First-principles data

GGA-PBEsol predicts that PbGeAs2 (I-42d) has a volume of 25.3 Å³/atom.

SevenNet-0 (machine-learned potential) predicts that Ac2HfN2Te2 (I4/mmm) has a volume of 23.3 Å³/atom.

PET-MAD-S 1.6 (machine-learned potential) predicts that Cs2NaScCl6 double perovskite (Fm-3m) (+1% biaxial strain in the (001) plane) has a volume of 29.3 Å³/atom.

GGA-PBEsol gives La3Ni2O6 (I4/mmm) a volume of 13.4 Å³/atom. Experimentally, it has a volume of 13.83 Å³/atom (298 K, diffraction).

GGA-PBEsol gives Na2Nb2Se3S (P3m1) a volume of 19.3 Å³/atom.

DFT-LDA gives Ga3NAs2 (I-4m2) a volume of 18.1 Å³/atom.

r2SCAN+D3(BJ) gives γ-glycine (C2H5NO2) (P31) (at 4 GPa) a volume of 6.8 Å³/atom. Experimentally, C2H5NO2 (P31) at ambient pressure has a volume of 7.80 Å³/atom (173 K, diffraction).

GGA-PBEsol gives TiAu6Sn (C2/m) a volume of 17.5 Å³/atom.

GGA-PBEsol predicts that Co2PtSiGe (Amm2) (at 2 GPa) has a volume of 13.7 Å³/atom.

HSE predicts that BaCaTi2O6 (Pmm2) (+1.2% biaxial strain in the (100) plane) has a volume of 12.4 Å³/atom.

r²SCAN predicts that Ti5Ir4Al (P4/mmm) has a volume of 15.2 Å³/atom.

GGA-PBEsol gives Ca2TaO3 (Immm) (at 8 GPa) a volume of 11.5 Å³/atom.

TM gives Cr2Mn3Al (P4/mmm) (+0.75% biaxial strain in the (100) plane) a volume of 11.3 Å³/atom.

HISS predicts that La4MoSbSe2 (P2/m) has a volume of 30.9 Å³/atom.

r2SCAN+D3(BJ) gives Mo2W2S7Te (P3m1) a volume of 18.7 Å³/atom.

HSE gives BaCuPSe4 (I-4) a volume of 30.5 Å³/atom.

r2SCAN+D4 predicts that C2As4O4Se3 (C2/c) has a volume of 20.8 Å³/atom.

PBE0 predicts that Hg2Be2SeTe3 (P3m1) has a volume of 27.1 Å³/atom.

GFN1-xTB (tight binding) gives Nb8Os (I4/mmm) a volume of 18.2 Å³/atom.

GGA-PBEsol gives NbNi3 (P63/mmc) a volume of 11.9 Å³/atom. Experiment gives NbNi3 (Pmmn) a volume of 12.32 Å³/atom (diffraction).

GGA-PBEsol predicts that In2Ga3As5 (Imm2) has a volume of 24.8 Å³/atom.

GGA-PBEsol gives HfTiVTa2C5 (Pm) (+2.4% biaxial strain in the (001) plane) a volume of 10.9 Å³/atom.

r²SCAN predicts that CaZnGe (P63/mmc) has a volume of 21.6 Å³/atom.

optB88-vdW gives BaCaTaNbO6 (F-43m) (+3% uniaxial strain along [001]) a volume of 13.8 Å³/atom.